| crystal | space group | method | remark | result | expt. |
|---|---|---|---|---|---|
| yttrium iron garnet (YIG) | - | PBE+D3 | - | lattice parameter a 12.343 Å | a = 12.376 Å (garnet, 0 K) |
| rocksalt titanium carbide | - | r2SCAN+rVV10 | - | cohesive energy (Ec) 7.33 eV/atom | cohesive energy 328 kcal/mol |
| rutile nickel fluoride | - | revPBE+D3 | D3 may have made this false | ΔHf -1.57 eV/atom | formation enthalpy -651 kJ/mol (298 K, thermochemical tables) |
| tetragonal Cu2CoSnS4 (copper cobalt tin sulfide) | I-42m | GGA-PBEsol | - | spin magnetic moment of Co 1.75 Bohr magnetons | - |
| cubic CoSb3 (cobalt triantimonide) | Im-3 | r2SCAN+D4 | without LO-TO splitting | highest optical phonon frequency at Γ 274 cm-1 | highest zone-centre phonon 275 cm⁻¹ (infrared reflectivity) |
| h-lutetium manganite | P63cm | r²SCAN | - | aggregate shear modulus 80.9 GPa; aggregate Poisson's ratio 0.296; stiffness matrix element C12 123 GPa; stiffness matrix element C13 122 GPa; stiffness matrix element C33 338 GPa; stiffness matrix element C66 58.9 GPa | - |
| scheelite-type lithium lutetium fluoride | - | r2SCAN+D3 | - | calculated band gap 8.07 eV | band gap 11.0 eV (scheelite) |
| EuVO4 | I41/amd | B3LYP | - | total magnetic moment per atom 1.00 μ_B/atom | - |
| FeB-type MnB | Pnma | BLYP | - | average volume per atom 8.7 Å3/atom | volume 8.58 Å³/atom (diffraction) |
| rhombohedral tetracesium lead hexabromide | - | r2SCANh | - | calculated smallest valence-to-conduction band separation at the same k-point 4.86 eV | optical gap 3.9 eV (Pb2+ A-band transition energy) |
| spinel cadmium ferrite | - | r2SCAN+D4 | - | spin magnetic moment of Fe 3.90 Bohr magnetons | - |
| wurtzite CdS | P63mc | LAK | - | bulk modulus 58 GPa | bulk modulus 59 GPa (hexagonal, polycrystal, 293 K) |
| fergusonite lanthanum niobate | C2/c | PBE+D3 | - | static relative permittivity 25.1 | static permittivity 19.3 (ceramic, at microwave frequency) |
| CaV2O6 | C2/m | PBE+D3 | - | lattice parameter a 9.937 Å; b 3.645 Å; c-axis length 7.154 Å; crystallographic angle β 104.37 deg | a = 10.063, b = 3.674, c = 7.04 Å (powder, synchrotron X-ray diffraction, on the paper's own axes) |
| tetragonal UB4 (uranium tetraboride) | P4/mbm | revPBE+D3 | - | average volume per atom 9.4 Å3/atom | volume 9.97 Å³/atom (diffraction) |
| V5Si3 | I4/mcm | GGA-PBE | - | total magnetic moment per atom 0.00 μ_B/atom | - |